monoclinic Nb2SnSe6 (C2/m)
functional: HSE06
mean density of states in a window of roughly ±0.2 eV centred on E_F: 0.367 states/eV per atom

hexagonal RbZrBr3 (P63/mmc)
functional: PBEsol
mean density of states in a window of roughly ±0.2 eV centred on E_F: 0.575 states/eV per atom

Cu3Au-type Ni3Sn, +1% biaxial strain in the (001) plane
functional: HSE06
remark: doubtful: the average over energy may be far from the value at the Fermi level itself, and can even change the other way
mean density of states in a window of roughly ±0.2 eV centred on E_F: 0.363 states/eV per atom

cubic Cr3Ge (Fm-3m)
functional: HSE06
mean density of states in a window of roughly ±0.2 eV centred on E_F: 0.421 states/eV per atom
DOS spin polarization near E_F: -98.25 %
highest spin magnetic moment among all atomic sites: 3.176 Bohr magnetons

orthorhombic Ge5Si4C (Imm2)
functional: r2SCAN
mean density of states in a window of roughly ±0.2 eV centred on E_F: 0.037 states/eV per atom

epsilon-Cu3Sn (Pmmn), +1.2% shear strain between [100] and [010]
functional: PBEsol
mean density of states in a window of roughly ±0.2 eV centred on E_F: 0.268 states/eV per atom
strain energy: 0.425 meV/atom
shear stress τ: 0.788 GPa

monoclinic Hf3P4 (C2/m)
functional: r2SCAN
mean density of states in a window of roughly ±0.2 eV centred on E_F: 0.157 states/eV per atom

β-Co
functional: LDA
mean density of states in a window of roughly ±0.2 eV centred on E_F: 1.212 states/eV per atom
Fermi-surface average of v_F: 3.574 10⁵ m/s
DOS spin polarization near E_F: -59.17 %
highest spin magnetic moment among all atomic sites: 1.544 Bohr magnetons
lab value: Co (cubic close-packed (fcc), nanocrystalline, Fm-3m): ordered moment = 1.8 μB (film, 21.6 nm, for Co, 300 K, SQUID magnetometry)

LaAgSbF (P4/nmm), on the lattice of LaAgAsF
functional: WC
mean density of states in a window of roughly ±0.2 eV centred on E_F: 0.050 states/eV per atom

tetragonal CuNiO2 (I4122), +3% biaxial strain in the (100) plane
functional: MS-B86bl
mean density of states in a window of roughly ±0.2 eV centred on E_F: 0.618 states/eV per atom

orthorhombic Ta2TiBi (Cmcm), on the lattice of Hf2TiBi
functional: PBEsol
mean density of states in a window of roughly ±0.2 eV centred on E_F: 0.956 states/eV per atom

tetragonal InSe (I4/mmm), +1% biaxial strain in the (001) plane, other dimensions held
functional: PBEsol
mean density of states in a window of roughly ±0.2 eV centred on E_F: 0.154 states/eV per atom
Fermi-surface average of v_F: 4.887 10⁵ m/s
strain energy: 1.950 meV/atom
average in-plane stress (σ_xx + σ_yy)/2 (tensile > 0): 1.304 GPa